Calculated properties

At the PBEsol level, WNbPt2 (space group Cmmm) shows a D(E) averaged from about 0.2 eV below to about 0.2 eV above EF of 0.755 states/eV per atom, an average Fermi velocity of 4.225 10⁵ m/s, a Hill-averaged shear modulus GH of 144.2 GPa, a VRH-averaged elastic modulus E of 371.5 GPa, a ν_VRH of 0.288 and a vL (polycrystal) of 5.194 km s⁻¹.

At the vdW-DF2 level, C₁₆H₂Br₂F₁₀N₄ (space group P1̄) shows a mean atomic volume of 12.6 Å3/atom. Experimentally, it has a volume of 12.45 Å³/atom (100 K, diffraction).

At the PBEsol level, Mg5Ni6Al (space group Immm) shows a B0 of 104 GPa.

According to PBEsol, Ba₂CdAs₂ (space group Ibam) has an electron effective mass m* of 0.52 m_0.

According to r2SCAN, Y₄SnPTe₂ (space group Cmmm) (62% unlike-species pairs, P2/m ordering) has a D(E) averaged from about 0.4 eV below to about 0.4 eV above EF of 0.328 states/eV per atom and a total energy minus that of the P2/m configuration in which 46% of pairs are unlike of 59.62 meV/atom.

At the r2SCAN level, Cu₂B₂S₃Se (space group Pc) (uniaxial [100] strain of -1.5%) shows a longest S bond length in the first coordination shell of 1.981 Å and an average lateral strain of 0.394 %.

According to M11, Ag₂CdSnTe₄ (space group I4̄2m) has a calculated bandgap energy of 4.51 eV.

At the PBEsol level, NiCu (space group Pm3̄m) (remark: doubtful: the cell is unstable against strain in DFT) shows a Hill-averaged shear modulus GH of 43.65 GPa, a VRH-averaged elastic modulus E of 121.8 GPa, an elastic stiffness constant C11 of 195.6 GPa, an elastic stiffness constant C12 of 192.6 GPa, an elastic stiffness constant C44 of 138.3 GPa and a ν_VRH of 0.395. Experimentally, Cu0.5Ni0.5 (alloy, Fm-3m) has a Young's modulus of 200 GPa (film, homogeneous annealed foil, (111) texture, in-plane, microtensile test).